[GGA-PBEsol] Co₃MoN₄ in P-43m: shear modulus = 37 GPa, Young's modulus = 106 GPa
[r2SCAN+rVV10] CdMoTe₂ in Cm: volume = 30 Å³/atom
[r2SCAN+U] K2Mn2O3 in P21/c: density = 3.51 g/cm³, energy above competing phases = -42 meV/atom
[r²SCAN] Y₄AgGa₃ in P-1: density = 5.79 g/cm³, energy above competing phases = 15 meV/atom, cohesive energy = 4.12 eV/atom, states at Fermi level = 0.60 per eV per atom
[r2SCAN+rVV10] Mg5As2Te2 in P-3m1: bulk modulus = 31 GPa
[r²SCAN] FeRu in R-3m: largest atomic moment = 2.99 μB, magnetisation = 0.00 T, size of the spin polarisation at Fermi level = 0.00 %, lead of parallel spins over the best other order = -98 meV per magnetic atom
[PBEsol+DMFT at 600 K with a fixed double counting, paramagnetic] TaFe2 in P63/mmc: paramagnet's gap by DMFT = 0.0 eV, mass enhancement by DMFT = 1.77, electronic heat capacity coefficient γ by DMFT, per formula unit = 16.8 mJ/(mol K²), largest instantaneous local moment along one axis by DMFT = 1.96 μB, paramagnet's largest lasting local moment along one axis by DMFT = 0.71 μB; vs measured: band gap 0 eV (metallic, no gap)
[r²SCAN] Sc₄Pt₄BiSb₃ in P-43m: bulk modulus = 120 GPa
[r²SCAN] La2YCuO5 in P21/m: volume = 17 Å³/atom
[r2SCAN+rVV10] scandium sesquisulfide (Sc₂S₃) in C2/m: volume = 21 Å³/atom
[r²SCAN] Ba₂Fe₃RuGe₄ in C2: shear modulus = 23 GPa, Young's modulus = 61 GPa
[r²SCAN] SrCuS2O6 in P-1: energy of formation = -1.8 eV/atom
[r²SCAN] FeAl₂Sb₃ in P3m1: net moment = 0.0 μB/atom
[r²SCAN] MgSi₂P₂S₂ in Fdd2: net moment = 0.0 μB/atom
[r2SCAN+rVV10] Mg₂MoSe₃ in P1: net moment = 0.0 μB/atom
[r²SCAN] AgGeF₃ in Pa-3: net moment = 0.0 μB/atom
[r2SCAN+U] Ni₃Fe₂CrO₇F in Imma: shear modulus = 68 GPa, Young's modulus = 180 GPa
[BEEF-vdW] BaMgO₂ in P3₁21, compare: mixture: formation energy in BEEF-vdW = -2.648 eV per atom, spread of the formation energy over BEEF-vdW's ensemble = 0.332 eV per atom, spread of the energy above the mixture of its competing phases = 19 meV per atom, share of the ensemble in which it lies below the mixture of its competing phases = 2 %
[r²SCAN] CoSn₂Si₂ in P-4m2: volume = 18 Å³/atom
[r²SCAN] TiMoAl₆ in P4/mmm, (113) surface: work function = 4.3 eV
[r²SCAN] Sc₁₂Ni₅In in Immm, (101) surface, nonmagnetic calculation: surface energy = 1.4 J/m2
[r²SCAN] BaCdAlF₇ in P2₁/c: volume = 13 Å³/atom
[r2SCAN+U] BaFe₂(PO₄)₂ in P1: energy of formation = -2.5 eV/atom
[r²SCAN] SrW₃ in P4/nmm: volume = 26 Å³/atom
[r2SCAN+U] NiGeWO₆ in Pbcn: largest atomic moment = 1.65 μB, magnetisation = 0.00 T, lead of parallel spins over the best other order = -6 meV per magnetic atom
[r2SCAN+rVV10] Ga2RuOS2 in Cm: largest atomic moment = 0.64 μB, magnetisation = 0.00 T, size of the spin polarisation at Fermi level = 0.00 %, lead of parallel spins over the best other order = -21 meV per magnetic atom
[r²SCAN] Cu₃ZrO₄ in P1: energy of formation = -1.7 eV/atom
[r²SCAN] Nd₂PdPb in C2/c: volume = 28 Å³/atom
[r2SCAN+rVV10] Zn₂MnWS₆ in P1: volume = 19 Å³/atom
[r²SCAN] CaCO3 in C2221, (221) surface (remark: may be polar): surface energy = 0.3 J/m2; vs measured: CaCO3 (R-3c): surface energy 0.23 J/m² (single crystal, solid-vapour)
[r2SCAN+U+rVV10] TiSbO₂ in Cmc2₁: energy of formation = -2.4 eV/atom
[r2SCAN+rVV10] La₂PdAg₂Bi₄ in Cmcm: volume = 26 Å³/atom